First-principles data

crystal & symmetry & case & observed & method & remark & result \\
\hline
CoNi$_4$Si$_{10}$ & #166 & [0001] axis strained uniaxially by +0.75% & - & SevenNet-0 (machine-learned potential) & - & total energy per atom referenced to zero strain 0.184 meV atom⁻¹; axial stress under uniaxial loading (tensile positive) 0.616 GPa \\
CuAu-I Ga$_{0.5}$Al$_{0.5}$As & - & - & - & GW (G0W0 from LDA) & - & calculated energy gap 1.28 eV \\
CoNi2Cu & Cmmm & - & - & DFT (LDA) & - & magnetic moment per atom 0.61 μ_B/atom \\
Sr$_2$HfTiO$_6$ & #123 & - & - & GLLB-SC & doubtful & reciprocal of the direction-averaged inverse hole effective mass 1.502 m₀ \\
rock-salt NaF & Fm-3m & +4.5% shear strain between [001] and [110] & - & PBE+D3 & - & total energy per atom referenced to zero strain 1.925 meV atom⁻¹; shearing stress 1.101 GPa \\
In2GaAlN4 & Cm & - & - & DFT-PBE & - & calculated energy gap 0.75 eV \\
orthorhombic ZnGeN$_2$ & #33 & - & band gap = 3.2 eV & DFT-PBEsol & - & calculated minimum vertical band gap 1.906 eV \\
Pd$_6$GeSi$_2$ & #174 & P = 9 GPa & - & DFT-PBE & - & average DOS within approximately ±0.2 eV of the Fermi level 0.220 states/eV per atom \\
L12 ScPd3 & Pm-3m & - & - & PBE+SOC & - & calculated energy gap 0.00 eV \\
Sc$_5$Ga$_2$N$_7$ & #12 & - & - & PET-OMAD-S (machine-learned potential) & - & lowest zone-center optical phonon frequency (negative if imaginary) 112.3 cm⁻¹ \\
InAlPSb & #156 & using the GaAlPSb cell parameters & - & optB86b-vdW & - & average DOS within approximately ±0.2 eV of the Fermi level 0.138 states/eV per atom \\
CsI & #225 & biaxially strained by -1.5% in the (001) plane & unstrained CsI (Pm-3m): highest zone-centre phonon = 63.71 cm⁻¹ (measured phonon dispersion) & DFT-r2SCAN & without LO-TO splitting & ω$_{max}$(Γ) 70 cm⁻¹ \\
TiWAl$_4$ & #38 & - & - & EAM (force field) & - & bulk modulus B$_0$ 72 GPa \\
WSe$_2$ & - & 2D sheet, biaxial strain ε$_∥$ = -0.5% & - & GFN1-xTB (tight binding) & without LO-TO splitting & ω$_{max}$(Γ) 312 cm⁻¹ \\
Ga3P2As & Cc & - & - & DFT-PBEsol & doubtful & m$_e$* 0.11 m₀ \\
Fe$_8$Co$_7$Ni & #123 & - & - & WC & - & average DOS within approximately ±0.4 eV of the Fermi level 0.813 states/eV per atom; spin polarisation of the electronic states near the Fermi level -59.13 %; largest single-site spin moment (m$_{max}$) 2.839 μ_B \\
ordered Sn$_{0.5}$Ge$_{0.3}$Si$_{0.2}$ & #8 & biaxially strained by +1% in the (001) plane & - & GFN1-xTB (tight binding) & - & total energy per atom referenced to zero strain 1.611 meV atom⁻¹; average in-plane stress (tensile positive) 0.919 GPa \\
Pt$_2$Ge & #194 & - & - & revPBE & - & average DOS within approximately ±0.2 eV of the Fermi level 0.522 states/eV per atom \\
MnCoNi6 & P4/mmm & +1% uniaxial strain along [001] & - & DFT-PBEsol & - & calculated energy gap 0.00 eV \\
Cu$_5$Co$_3$ & #187 & - & - & DFT-PBE & - & average DOS within approximately ±0.2 eV of the Fermi level 1.129 states/eV per atom; spin polarisation of the electronic states near the Fermi level -72.04 %; largest single-site spin moment (m$_{max}$) 1.655 μ_B \\
HgZn$_5$Se$_6$ & #6 & biaxially strained by -1% in the (001) plane & - & mBJ & - & m$_e$* 0.18 m₀ \\
As1 Br1 Mn2 & P3m1 & at 1 GPa & - & rVV10 & - & unit cell dimension a 3.948 Å; unit-cell parameter c 6.683 Å; crystallographic density D$_x$ 4.872 g/cm^3; mean nearest-neighbor separation 2.480 Å; minimum distance from Mn to its nearest neighbors 2.416 Å; maximum first-shell bond length around manganese 2.769 Å \\
NbVC & P3m1 & - & - & DFT-PBE & - & enthalpy of formation -0.48 eV per atom \\
Cu$_2$AlGaO$_4$ & #164 & biaxially strained by -2% in the (0001) plane & unstrained CuAl0.5Ga0.5O2 (alloy, R-3m): band gap = 2.84 eV (optical absorption) & GW (G0W0 from PBEsol) & - & calculated energy gap 2.38 eV \\
8H-SiC & P63mc & +1.5% uniaxial strain along [11-20] & unstrained SiC (α, P63mc): electron mass = 0.6 m_e (averaged effective mass) & DFT-PBE & - & m$_e$* 0.39 m₀ \\
TaZrSi$_2$ & #166 & - & - & MACE-MPA-0 (machine-learned potential) & - & Voigt–Reuss–Hill shear modulus 76.92 GPa; Young's modulus E in the Hill approximation 192.2 GPa; stiffness matrix element C11 220.2 GPa; stiffness matrix element C12 53.75 GPa; stiffness matrix element C13 102.8 GPa; stiffness matrix element C33 194.5 GPa \\
thortveitite-type Cd$_2$As$_2$O$_7$ & - & [001] axis strained uniaxially by -1.2% & Cd2As2O7 (C2/m): a = 6.945, b = 9.037, c = 4.853 Å (X-ray diffraction, on the paper's own axes) & DFT-PBEsol & - & unit cell dimension a 7.006 Å; b lattice parameter 9.156 Å; unit-cell parameter c 4.847 Å; crystallographic density D$_x$ 5.306 g/cm^3; mean nearest-neighbor separation 1.800 Å; minimum distance from Cd to its nearest neighbors 2.235 Å \\
Zn$_4$SnSiO$_8$ & #10 & - & - & rigid-ion Morse (force field) & - & Voigt–Reuss–Hill shear modulus 65.85 GPa; Young's modulus E in the Hill approximation 173.3 GPa; VRH Poisson's ratio 0.316; polycrystalline P-wave velocity 6.223 km s⁻¹; transverse acoustic velocity v$_T$ in polycrystalline form 3.228 km s⁻¹; Debye temperature from elastic constants 498.2 K \\
Nb$_2$VN$_3$ & #8 & - & - & DFT-PBE & - & minimum distance from V to its nearest neighbors 2.146 Å; maximum first-shell bond length around vanadium 2.216 Å \\
GeSi$_2$ & #164 & - & - & DFT-PBE & - & calculated minimum vertical band gap 1.214 eV \\
Pb$_2$AlTaO$_6$ & #123 & - & - & DFT-PBEsol & - & reciprocal of the direction-averaged inverse hole effective mass 0.459 m₀; Voigt–Reuss–Hill shear modulus 110.0 GPa; Young's modulus E in the Hill approximation 276.7 GPa; stiffness matrix element C11 362.6 GPa; stiffness matrix element C12 111.5 GPa \\
YSc$_4$AlN$_6$ & #6 & applied [001]–[010] shear of +2.4% & - & DFT (LDA) & doubtful: the gap is so narrow that the bands may be crossed or inverted & calculated minimum vertical band gap 0.070 eV \\